Calculated properties

With DFT (r2SCAN), we obtain for GaTaV [#74] (biaxially strained by +0.5% in the (100) plane) a lowest optical phonon at the zone centre (negative if imaginary) of 108.6 cm⁻¹. Calculations on SrNb2O6 (strontium metaniobate) [#12] with RS-DDH yield a calculated smallest direct gap of 5.988 eV. In experiments on SrNb2O6 (P21/c), the band gap is 4.18 eV (powder, UV-vis diffuse reflectance absorption edge). Calculations on CsRbLi3Br5 [Cm] with DFT-PBEsol (remark: without LO-TO splitting) yield a top optical phonon of 345 cm⁻¹. With DFT-PBEsol, we obtain for LuSe8V2Y [#82] a lowest optical phonon at the zone centre (negative if imaginary) of 28.05 cm⁻¹. Calculations on B2Al4AsSb5 [P3m1] with PET-OMat-S (machine-learned potential) yield a bulk modulus of 59 GPa. With TPSSh, we obtain for orthorhombic copper germanate (ε_[010] = -0.5%, uniaxial) (remark: not the ground state) a largest spin moment on one atom of 0.701 μB. With vdW-DF, we obtain for cubic perovskite strontium ferrate(IV) [#221] a lowest optical phonon at the zone centre (negative if imaginary) of 171.1 cm⁻¹. With hybrid DFT (HSE06), we obtain for CuGeZn [#216] an elastic constant C44 of 39.01 GPa, a Poisson's ratio (Hill average) of 0.352, a longitudinal speed of sound in a polycrystal of 4.243 km/s, a transverse speed of sound in a polycrystal of 2.026 km/s and an elastic Debye temperature of 269.4 K. With DFT-PBEsol, we obtain for HgAu2ZnGa [P3m1] a density of states within about 0.2 eV of the Fermi level of 0.279 states/eV per atom. With DFT (r2SCAN), we obtain for GeHfO8Pb2 [#71] a hole mass (harmonic mean over directions) of 1.810 m_e. With r2SCAN+rVV10, we obtain for Pt3Zn [P-6m2] a density of states within about 0.2 eV of the Fermi level of 0.795 states/eV per atom and a mean Fermi velocity of 4.981 10⁵ m/s. Calculations on At4Se3TeY4 [#8] with rVV10 (remark: doubtful: it relaxed to a cell whose proportions differ from the given one's by over 8%) yield a mean electron mass of 0.63 electron masses. With optPBE-vdW, we obtain for Bi2GeTe4 [#166] a volume of 34.1 Å³ per atom. Experimentally, it has a volume of 29.61 Å³/atom (diffraction). Calculations on Al2AuTi3 [#123] with DFT-PBEsol yield a volume of 15.9 Å³ per atom. Calculations on O5SSc2Sr3 [#123] with DFT (r2SCAN) yield a calculated smallest direct gap of 4.044 eV. Calculations on As6Ge3MgZn2 [#5] with DFT (r2SCAN) yield a volume of 23.2 Å³ per atom. Calculations on AgAu2F6Na3 [#12] with DFT-PBEsol yield a transverse speed of sound in a polycrystal of 1.357 km/s and an elastic Debye temperature of 185.1 K. Calculations on Hg2Pb3SeTe4 [#166] with SCAN yield a calculated band gap of 0.00 eV. Calculations on H6NaRuY [#216] ((111) plane strained biaxially by -2.4%, remaining dimensions unchanged) with PBEsol+DMFT yield a largest lasting moment of a d shell in the paramagnet of 0.000 μB and a largest instantaneous moment of a d shell of 1.277 μB. With r2SCAN+D4, we obtain for Bi4Br3ISe4 [#8] (remark: doubtful: it includes the strain energy of another functional's geometry) an energy of formation of -0.69 eV per atom. With PBEsol+D4, we obtain for AgSbF4 [P4/mmm] a bulk modulus of 86 GPa. With DFT-PBEsol, we obtain for ordered LaIn0.5Ga0.5 [#225] a volume of 27.7 Å³ per atom. Calculations on PdO2 (palladium dioxide) [#205] with DFT-PBEsol (remark: without LO-TO splitting) yield a top optical phonon of 595 cm⁻¹. With hybrid DFT (HSE06), we obtain for CdPtRhZn [#47] an elastic Debye temperature of 291.4 K.